DFT results

Compound; Symmetry; Case; Functional; Remark; Result; measured
chalcopyrite silver indium sulfide; I4̄2d, #122; +3% shear strain between [100] and [001]; optB88-vdW; -; "E_strain 1.289 meV/atom; shear stress component 0.539 GPa"; -
Fe2CrCSn; P4/mmm; -; DFT (PBEsol); -; "transverse sound velocity v_t of the polycrystalline aggregate 3.645 km s⁻¹; Θ_D (elastic) 536.6 K"; -
ZrSiC2; P3m1; at 5 GPa; DFT-LDA; -; computed E_g (direct) 0.876 eV; -
Ag₂CuIn intermetallic; Pmmm, #47; -; HSE06 hybrid DFT; -; computed E_gap 0.00 eV; -
Mg2CdZnO4; I-42m; -; HSE06 hybrid DFT; without LO-TO splitting; ω_max(Γ) 535 cm-1; -
HgSiSbH; P3m1; -; HSE06 hybrid DFT; -; computed E_g (direct) 2.418 eV; -
Ti₂Sn intermetallic; Cmmm, #65; -; r2SCAN meta-GGA; -; average volume per atom 18.3 Å^3/atom; Ti2Sn (P63/mmc): volume = 17.81 Å³/atom (diffraction)
MgCd3SeTe3; Pm; -; DFT (PBEsol); -; computed E_g (direct) 0.622 eV; -
Na₃TeF; Pm3̄m, #221; at 4 GPa; B1WC; -; computed E_g (direct) 4.044 eV; -
rubidium sodium aluminum fluoride Rb₂NaAlF₆; P3̄m1, #164; -; DFT (PBEsol); -; electron band mass 0.58 mₑ; -
dimanganese nitride; Pnnm, #58; -; HSE06 hybrid DFT; -; computed E_gap 0.00 eV; -
Ag₁₀InSn intermetallic; C2/m, #12; -3% biaxial strain in the (001) plane; PET-OMat-S (machine-learned potential); -; min. optical phonon freq. at Γ (imag. as negative) 50.58 cm-1; -